Computed values

We ran PET-OMat-S (machine-learned potential) on Zr8C3N2 [C2/m] and found that its E_f is -1.07 eV atom⁻¹. We ran r²SCAN on a (100)-oriented surface of Ba3Ge4 [Immm] (10.6 Å film) and found that its surface energy per unit area is 0.40 J/m². When a neutral Cd-site vacancy (site 4 of 4) in Cd4Hg2S5Se [P3m1] (36-atom cell, from the pure elements) is calculated with PET-OMat-S (machine-learned potential), the defect formation enthalpy ΔHf is 3.54 eV. When Al2B3P4As [Cm] is calculated with PBEsol (remark: doubtful: it relaxed to a cell whose proportions differ from the given one's by over 8%), the cell volume per atom is 15.1 Å^3/atom. We ran HSE06 on a (100)-oriented surface of MgHg4Se5 [I-4m2] (4.3 Å film) and found that its conduction band minimum below the vacuum level is 3.91 eV. We ran HISS on a (100)-oriented surface of SrTcO3 [C2/m] (6.1 Å film) and found that its calculated lowest direct band-gap energy E_dir is 2.431 eV. When Ge substituting for Si (site 2 of 2) in BaSi2 [C2/m] (1 in 16) is calculated with r²SCAN (remark: doubtful: the average over energy may be far from the value at the Fermi level itself, and can even change the other way), the near-Fermi-level density of states (DOS, window half-width ≈ 0.4 eV) is 0.358 states/eV per atom. We ran PBEsol on C substituting for O (next to 1 Sn) in Ruddlesden-Popper Ba2SnO4 [I4/mmm] (25% C) and found that its calculated energy gap between occupied and unoccupied states is 0.077 eV. We ran PBEsol on Y3Se2 [R-3c] and found that its a-axis lattice constant is 6.839 Å, its unit cell dimension c is 19.49 Å, its crystal density is 5.358 g cm⁻³, its average nearest-neighbor distance is 2.766 Å and its minimum nearest-neighbour distance is 2.766 Å. When a (100)-oriented surface of Cu3InSe4 [I-42m] (5.6 Å film) is calculated with r²SCAN+D4, the conduction band minimum below the vacuum level is 4.30 eV. We ran r²SCAN on Ga5Sb3Se3 [Pmm2] and found that its θD from elastic constants is 225.6 K. When La2Zr2O5Te2 [I4/mmm] is calculated with HISS, the calculated band gap is 2.23 eV. We ran vdW-DF3-opt1 on Cd2GeAs4 [Pnma] (remark: doubtful: the k-points may have missed a band edge, or a crossing of bands) and found that its calculated maximum gap around the Fermi energy is 0.243 eV and its calculated energy gap between occupied and unoccupied states is 0.243 eV. When Pt at the Ti position (site 2 of 3) in TiTaO4 [Cmm2] (1 in 6) is calculated with PBEsol+DMFT, the highest long-lived on-site d-electron moment in the paramagnetic (PM) phase is 0.883 μ_B and the largest unscreened (instantaneous) d-shell local moment is 1.376 μ_B. We ran HSE06 on a neutral S-site vacancy (site 3 of 3) in W3MoS6Se2 [P-6m2] (36-atom cell, from the pure elements) (remark: doubtful: it includes the strain energy of another functional's geometry) and found that its defect formation enthalpy ΔHf is 3.18 eV. We ran HSE06 on CsCl-type YAl (remark: doubtful) and found that its near-Fermi-level density of states (DOS, window half-width ≈ 0.4 eV) is 0.293 states/eV per atom. We ran PBEsol on a neutral F-site vacancy (site 2 of 3) in a sheet of AuCoF6 (32-atom cell) and found that its total magnetic moment per cell is 15 μ_B and its largest on-site spin moment is 2.812 μ_B. We ran PBEsol on Li at the Cu position in chalcopyrite copper thiogallate (1 in 10) and found that its substitution energy is -1.66 eV. When a (110)-oriented surface of La3Ag4Sn2Ge2 [C2/m] (19.4 Å film) is calculated with r²SCAN, the average nearest-neighbor distance is 2.829 Å, the z_max − z_min of the slab's atomic positions is 17.90 Å and the minimum nearest-neighbour distance is 2.563 Å. We ran PBEsol on GeSi7C2 [Cm] and found that its cell volume per atom is 16.3 Å^3/atom. We ran LDA on CsH2N [P21/m] (remark: doubtful: it includes the strain energy of another functional's geometry) and found that its E_f is -0.66 eV atom⁻¹. Experiment gives CsH2N (P4/nmm) a formation enthalpy of -118.4 kJ/mol (powder, 298.15 K, National Bureau of Standards selected thermochemical value). We ran HSE06 on Zr5Sb3Se [P63/mcm] and found that its near-Fermi-level density of states (DOS, window half-width ≈ 0.4 eV) is 0.477 states/eV per atom. We ran PBEsol on a (110)-oriented surface of Ta2WMo3N4 [P4mm] (6.4 Å film) and found that its surface energy per unit area is 2.38 J/m². We ran HSE06 on YNi2CuGa4 [R-3m] (remark: doubtful: it includes the strain energy of another functional's geometry) and found that its E_f is -0.45 eV atom⁻¹.